Computed values

Na2NiAs2 in Cmcm was studied in DFT (r2SCAN), where its volumetric mass density equals 4.05 g/cm3 and its E_coh equals 2.98 eV per atom.
Within DFT (r2SCAN), W₂Re₄BeB₂ (tungsten rhenium beryllium boride) in Pbcn, No. 60 is found to have a bulk modulus of 363 GPa.
Within hybrid DFT (HSE06), the Ca-Cu-Bi compound CaCuBi in P6₃mc, No. 186 is found to have a formation enthalpy of -0.6 eV per atom.
Within r²SCAN+rVV10, CsAuS₃ (cesium gold sulfide) in P2₁/m, No. 11 is found to have a total magnetic moment per atom of 0.0 μB/atom.
Pd₂GaSi (palladium gallium silicide) in P6₃/mmc, No. 194 was studied in DFT (r2SCAN), where its volume equals 15 A^3/atom.
the Lu-Ni-Al compound LuNiAl in P-62m, No. 189 was studied in DFT (r2SCAN), where its volume equals 17 A^3/atom.
Within r²SCAN+D4, C2N2S2 in C2 is found to have a formation enthalpy of 0.5 eV per atom.
Bi₂Te₂Se in P-3m1, No. 164 was studied in r²SCAN+D4, where its volume equals 33 A^3/atom.
Ti₃Ni₇B₂ (titanium nickel boride) in R-3m, No. 166 (no spin) was studied in DFT (r2SCAN), where its volume equals 11 A^3/atom.
Within DFT (PBE), Cs₂YIO₆ in Fm-3m, No. 225 is found to have a formation enthalpy of -1.5 eV per atom.
KSbF₆ in R-3, No. 148 was studied in PBE0, where its volume equals 16 A^3/atom.
Within DFT (PBEsol), TlBiO₂ (thallium bismuth oxide) in P2₁/m, No. 11 is found to have a volume of 20 A^3/atom.
Within DFT (r2SCAN), the Cu-Ag-Zn compound Cu₃AgZn₄ in Im-3m, No. 229 is found to have a volume of 13 A^3/atom.
Na₂Ba(CO₃)₂ in R-3, No. 148 was studied in r²SCAN+rVV10, where its volume equals 14 A^3/atom.
KCoI₄ (potassium cobalt iodide) in P4/nbm, No. 125 was studied in r²SCAN+rVV10, where its largest atomic magnetic moment equals 2.55 Bohr magnetons, its magnetization equals 0.00 T and its energy change from FM to the most stable non-FM ordering equals -63 meV per magnetic atom.
In experiments on MnGeO3 (orthopyroxene, Pbca), the density is 4.777 g/cm³ (calculated from lattice constants, X-ray diffraction). Within r²SCAN+U, MnGeO₃ in Pmma, No. 51 is found to have a volumetric mass density of 5.67 g/cm3 and an energy relative to competing phases of 67 meV/atom.
K₂MgCrF₆ (potassium magnesium chromium fluoride) in P4/mmm, No. 123 was studied in DFT (r2SCAN), where its theoretical minimum direct band gap equals 1.24 eV.
Within DFT (r2SCAN), CsTlBr₃ (cesium thallium bromide) in Fm-3m, No. 225 is found to have a total magnetic moment per atom of 0.0 μB/atom.
In the lab, GeSe (Pnma) shows a smallest direct gap of 1.15 eV (single crystal, room-temperature absorption). rock-salt GeSe was studied in hybrid DFT (HSE06), where its theoretical minimum direct band gap equals 0.15 eV.
LiNiF₄ (lithium nickel fluoride) in P-42₁m, No. 113 was studied in hybrid DFT (HSE06), where its theoretical minimum direct band gap equals 3.69 eV and its volumetric mass density equals 3.74 g/cm3.
Within r²SCAN+D4, NHS₂O₄F₂ in P2₁, No. 4 is found to have a total magnetic moment per atom of 0.0 μB/atom.
Within HSEsol, CsKNaSb in P-3m1 is found to have a theoretical minimum direct band gap of 1.02 eV, a theoretical band gap with SOC of 0.84 eV, a volumetric mass density of 3.27 g/cm3 and an energy relative to competing phases of 0 meV/atom.
LiGeIrO₄ in Imma, No. 74 was studied in DFT (r2SCAN), where its volume equals 10 A^3/atom.
Within r²SCAN+rVV10, CsYbI3 in Pnma is found to have a volume of 42 A^3/atom.
CaCu5-type ThCo₅ was studied in DFT (r2SCAN), where its volumetric mass density equals 10.32 g/cm3, its E_coh equals 4.96 eV per atom and its DOS at the Fermi level equals 0.92 per eV per atom.
ReAlSi in P4/nmm was studied in DFT (r2SCAN), where its volumetric mass density equals 9.89 g/cm3, its energy relative to competing phases equals -126 meV/atom and its E_coh equals 5.79 eV per atom.
When LaF3 (P-3c1) is measured, the volume is 13.69 Å³/atom (diffraction). Within DFT (r2SCAN), LaF₃ (lanthanum fluoride) in Pmmn, No. 59 is found to have a volume of 13 A^3/atom.
In experiments on BiFeO3 (R3c), the ordered moment is 3.75 μB (for Fe) and the saturation magnetisation is 0.01488 T (film, 298 K, weak ferromagnetism, maximum field 2387 kA/m). Within r²SCAN+rVV10, BiFeO₃ (bismuth iron oxide) in Pcca, No. 54 is found to have a largest atomic magnetic moment of 3.60 Bohr magnetons, a magnetization of 0.00 T and an energy change from FM to the most stable non-FM ordering of -249.3 meV per magnetic atom.
Lu2SbO3Br3 in P-3m1 was studied in r²SCAN+D4, where its formation enthalpy equals -2.4 eV per atom.
K₃NbO₄ (potassium niobium oxide) in I-42m, No. 121 was studied in DFT (r2SCAN), where its theoretical minimum direct band gap equals 4.59 eV.
AgTaCl₇ (silver tantalum chloride) in P-1, No. 2 was studied in r²SCAN+rVV10, where its volume equals 25 A^3/atom.
Within DFT (PBE), YB3C3 in Pm-3n is found to have a volume of 8 A^3/atom.